DFT results

| Formula | Space group | Case | Functional | Remark | Result | observed |
|---|---|---|---|---|---|---|
| TaAs | I41md | biaxial ε_∥ = -0.75%, (001) plane | LDA | - | wavenumber of the lowest-lying optical phonon at the Brillouin zone centre (negative if imaginary) 128.2 cm^-1 | - |
| GeS2 | - | two-dimensional (2D) nanosheet, +1.5% in-plane uniaxial strain perpendicular to the shortest lattice vector | HSE06@PBE | - | calculated minimum vertical band gap 2.754 eV | - |
| MoCsO3 | Pm-3m | - | PBE | - | V/N 13.6 Å^3/atom | - |
| SnGeSi2O8 | Immm | uniaxial strain ε = +1% along [100] | PBEsol | - | conduction-band effective mass 0.30 m_e | - |
| Hg2MgCdSTe3 | Pm | - | PBE | - | V/N 33.3 Å^3/atom | - |
| RuCrCl6 | R3 | - | LDA | - | density of electronic states g(E) within roughly 0.2 eV on either side of the Fermi level 0.808 states/eV per atom; DOS spin polarization near E_F 92.13 %; maximum local spin moment 2.551 Bohr magnetons | - |
| Ge | I4/mmm | - | Tersoff (force field) | - | V/N 24.2 Å^3/atom | Ge (Fd-3m): volume = 22.63 Å³/atom (298 K, diffraction) |
| rutile-type ZrO2 | P42/mnm | biaxial ε_∥ = +3.6%, (001) plane | PBE | - | V/N 13.7 Å^3/atom | unstrained ZrO2 (P21/c): volume = 11.74 Å³/atom (diffraction) |
| SrTaSbO6 | F-43m | - | PBEsol | - | conduction-band effective mass 0.37 m_e | - |
| MgGeN2 | P3m1 | +1.6% uniaxial strain along [0001] | PW91 | - | E_strain 2.462 meV per atom; σ (uniaxial, tension positive) 3.801 GPa | - |
| BaHfAu4Al4 | P4mm | - | PET-OMat-S (machine-learned potential) | - | G_VRH 20.99 GPa; Hill Young's modulus E_H 57.97 GPa; elastic tensor component C11 117.4 GPa; elastic tensor component C12 56.29 GPa; elastic tensor component C13 71.40 GPa; elastic tensor component C33 97.15 GPa | - |
| HgCdSeTe | P3m1 | - | PBE | doubtful: it includes the strain energy of another functional's geometry | ΔE_f -0.30 eV per atom | - |